DFT results

TiTa$_2$SiC$_4$ [#156] by SevenNet-0 (machine-learned potential) (remark: without LO-TO splitting) -> highest Γ-point phonon frequency 770 cm^-1
silver plumbite (Ag$_2$PbO$_2$) [#15], +2.4% biaxial strain parallel to (010) by r2SCAN -> longest Ag bond length in the first coordination shell 2.118 Å, out-of-plane strain normal to (010) -3.490 %
tungsten sesquioxide (W$_2$O$_3$) [#194] by HSE06+D3(BJ) -> average volume per atom 10.8 Å³/atom
Nb$_2$Pb [#139] by PBEsol+DMFT -> maximum dynamically screened moment of a d shell in the paramagnetic state 0.049 μ_B, highest instantaneous on-site magnetic moment of the d electrons 1.752 μ_B, quasiparticle mass renormalisation 1.119
Pd6InSn [Fm-3m] by WC -> DOS near E$_F$ (about ±0.2 eV) 0.645 states/eV per atom
Hg3Zn4Se7 [R3] by PET-OMat-S (machine-learned potential) -> formation energy from the elements -0.48 eV atom⁻¹
B2 PdAl [Pm-3m], +3.38% shear strain between [110] and [001] by PBEsol -> DOS near E$_F$ (about ±0.2 eV) 0.315 states/eV per atom, Fermi velocity averaged over the Fermi surface 10.38 10⁵ m/s, E(ε) − E(0) 4.671 meV atom⁻¹, shear stress τ 3.216 GPa
1T-germanium(II) iodide by r2SCAN+rVV10 -> average volume per atom 35.6 Å³/atom; vs measured: GeI2 (P-6m2): volume = 32.94 Å³/atom (diffraction)
YScAg$_3$ [#63] by r2SCAN -> formation energy from the elements -0.28 eV atom⁻¹
zirconium disulphide (ZrS$_2$) [#227] by PET-OMAD-S (machine-learned potential) -> average volume per atom 22.6 Å³/atom
Ta$_2$V$_4$C$_3$ [#156] by r2SCAN -> formation energy from the elements -0.59 eV atom⁻¹
Mg$_2$CdZnO$_4$ [#121] by PBEsol -> incompressibility 121 GPa